First-principles data

## CuMg$_{31}$N$_{32}$NbTi$_7$ in P1, No. 1
r2SCANh results
computed band gap: 2.11 eV

## CaPbTeO6 in P42nm
r2SCAN+rVV10 results
computed band gap: 0.72 eV

## Ag$_2$BiBr$_2$F$_3$ in C2/m, No. 12
DFT-HSE06 results
computed band gap: 2.99 eV

## FeNiSb$_6$ in Pn-3, No. 201
DFT-HSE06 results
computed band gap: 0.00 eV
experimental value: FeNiSb6 (alloy, Im-3): band gap 0.16 eV (approximate)

## Re2Se3S in P-1
DFT-HSE06 results
computed band gap: 1.94 eV

## CeO$_6$Te$_2$ in Pbcn, No. 60
DFT-HSE06 results
computed band gap: 2.47 eV

## ILa$_3$O$_6$Th in Cmcm, No. 63
DFT-r2SCAN results
computed band gap: 3.19 eV

## Al$_2$ScSi$_2$ in P-3m1, No. 164
DFT-r2SCAN results
computed band gap: 0.00 eV

## AlFeGa$_2$Ir$_2$ in P4/nmm, No. 129
DFT-r2SCAN results
computed band gap: 0.00 eV

## AsK$_7$S$_2$ in Ibam, No. 72
HSE06+D3 results
computed band gap: 1.43 eV

## HfNSc in R3m, No. 160
DFT (LDA) results
computed band gap: 0.00 eV

## Al$_2$I$_3$Li$_4$SbTe$_2$ in P-4m2, No. 115
DD-RSH-CAM with spin-orbit coupling results
computed band gap: 2.63 eV

## Li7AgCo8C32O32 in R3m
DD-r2SCANH with spin-orbit coupling results
computed band gap: 6.26 eV

## Ge2MoN4 in P-6m2
r2SCANh results
computed band gap: 1.26 eV

## CsTi3GaSb4 in P6/mmm
r2SCAN+rVV10 results
computed band gap: 0.00 eV

## BiBO$_3$ (bismuth orthoborate) in P2$_1$3, No. 198
HSE06 with spin-orbit coupling results
computed band gap: 3.95 eV

## CrGeRbS$_2$Se$_2$ in R3, No. 146
DFT-r2SCAN results
computed band gap: 1.07 eV

## MgO$_{12}$Rb$_2$Sb$_4$ in R-3, No. 148
DFT-HSE06 results
computed band gap: 4.32 eV

## TlO(OH) in Pmn21
DFT-HSE06 results
computed band gap: 1.20 eV

## F$_{18}$Nb$_3$Ni in R32, No. 155
DFT-HSE06 results
computed band gap: 3.27 eV

## Er2CoSbI2 in P3m1
DFT-HSE06 results
remark: 4f levels left out
computed band gap: 1.10 eV

## B$_8$CdO$_{14}$Sr in Pm, No. 6
DFT-HSE06 results
computed band gap: 5.19 eV

## IrO$_6$Sr$_2$Zn in I4/m, No. 87
DFT-HSE06 results
computed band gap: 1.73 eV

## Ge$_7$Ru$_{13}$Ti$_8$ in P1, No. 1
DFT-r2SCAN results
computed band gap: 0.00 eV

## La$_3$Ga$_5$SiO$_{14}$ (langasite) in P3, No. 143
DD-r2SCANH with spin-orbit coupling results
computed band gap: 6.82 eV

## As$_4$MgSc$_3$ in Pm-3m, No. 221
DFT-r2SCAN results
computed band gap: 0.00 eV

## Ag$_2$BeS$_4$Sn in I-4, No. 82
DD-r2SCANH with spin-orbit coupling results
computed band gap: 2.35 eV

## Ni$_6$O$_9$V$_2$ in P-31c, No. 163
PBE0 results
computed band gap: 3.68 eV

## Al$_4$Ca$_2$NaNd$_5$O$_{16}$ in Pmm2, No. 25
DFT-r2SCAN results
remark: 4f levels left out
computed band gap: 2.95 eV

## Ba$_3$O$_{32}$P$_8$PdV$_4$ in P1, No. 1
r2SCAN+U results
computed band gap: 1.03 eV

## AgRb$_2$Se$_4$V in Fddd, No. 70
DFT-HSE06 results
computed band gap: 1.97 eV

## AlLuMgO$_4$ in Pnma, No. 62
DFT-HSE06 results
computed band gap: 5.88 eV